Simulation summary

- TaO<sub>2</sub>F [#131], -3% equibiaxial strain in (001): DFT-PBE volume per atom 14.5 Å³ per atom
- Al<sub>5</sub>B<sub>2</sub>As<sub>7</sub> [#160]: DFT-PBEsol directional harmonic mean hole mass ⟨1/m<sub>h</sub>*⟩⁻¹ 0.179 m0
- W<sub>3</sub>NbS<sub>7</sub>Se [#156]: PBE+D3(BJ) ΔE<sub>f</sub> -0.96 eV per atom
- Y<sub>2</sub>Te<sub>3</sub>, sheet: DFT-PBE theoretical lowest direct band-gap energy E<sub>dir</sub> 1.910 eV
- rhombohedral Bi: SCAN volume per atom 35.2 Å³ per atom [experiment: volume = 35.07 Å³/atom (78 K, diffraction)]
- Al<sub>2</sub>Ga<sub>4</sub>SbPAs<sub>4</sub> [#5], -1% equibiaxial strain in (001): DFT-PBEsol volume per atom 23.0 Å³ per atom
- KLuSn2O6 [P4/mmm]: DFT-r2SCAN electron effective mass m* 0.25 m0
- ordered Cd<sub>0.5</sub>Hg<sub>0.5</sub>Te [#187], under 2 GPa pressure: DFT-PBE mass density 7.047 g/cm³, volumetric strain -6.842 %
- GaPO<sub>4</sub> [#82]: DFT-PBEsol ΔE<sub>f</sub> -2.21 eV per atom [experiment: GaPO4 (trigonal, P3121): formation enthalpy = -1413 kJ/mol]
- Ni<sub>2</sub>PtMn [#10]: LDA (VWN) theoretical E<sub>gap</sub> 0.00 eV
- In<sub>2</sub>BAlN<sub>4</sub> [#82], +2% equibiaxial strain in (001): DFT-r2SCAN theoretical lowest direct band-gap energy E<sub>dir</sub> 1.643 eV
- BiTeCl [#186]: PBE+D3(BJ) ΔE<sub>f</sub> -0.63 eV per atom [experiment: formation enthalpy = -165 kJ/mol (give or take 0.023, at 298 K, from vapour pressures)]
- ilmenite-type TiZnO<sub>3</sub>: MACE-MPA-0 (machine-learned potential) volume per atom 10.7 Å³ per atom
- GeBi<sub>4</sub>Te<sub>7</sub> [#164], +2.25% [1-100]/[0001] shear strain: GLLB-SC theoretical lowest direct band-gap energy E<sub>dir</sub> 0.799 eV [experiment: unstrained GeBi4Te7 (layered, alternating Bi2Te3 quintuple and GeBi2Te4 septuple layers, PbBi4Te7 type, P-3m1): band gap = 0.17 eV (single crystal, 23 K, ARPES)]
- Hf4BNS2 [P-3m1]: DFT-PBEsol (remark: doubtful: the result may have an error that comes from the set-up or the analysis) average distance from the Hf site to its first coordination shell 2.407 angstrom
- Al<sub>3</sub>YO<sub>6</sub> [#12], -3.6% (001) biaxial strain, out-of-plane dimension fixed: HSE06@PBE theoretical lowest direct band-gap energy E<sub>dir</sub> 6.947 eV